At the PBEsol+D3(BJ) level, a free-standing 2D crystal of GeAsSe [Pnna, no. 52] (1L) shows an electron affinity of 3.47 eV.

At the HSE06@PBE level, the (110) face of CsCl-type TlI (film thickness 8.9 Å) shows an electron affinity of 3.61 eV. Experimentally, TlI (Cmcm) has an electron affinity of 3 eV.

At the PBE0@PBE level, a free-standing 2D crystal of InSe [R3m, no. 160] (thickness of 3 layers) shows an electron affinity of 4.17 eV. As measured, InSe (layered, R3m) has an electron affinity of 4.45 eV (few layers).

At the DFT (PBE) level, the (11-20) surface of PtCoOSe [R3m] (6.3 Å film) shows an electron affinity of 4.96 eV.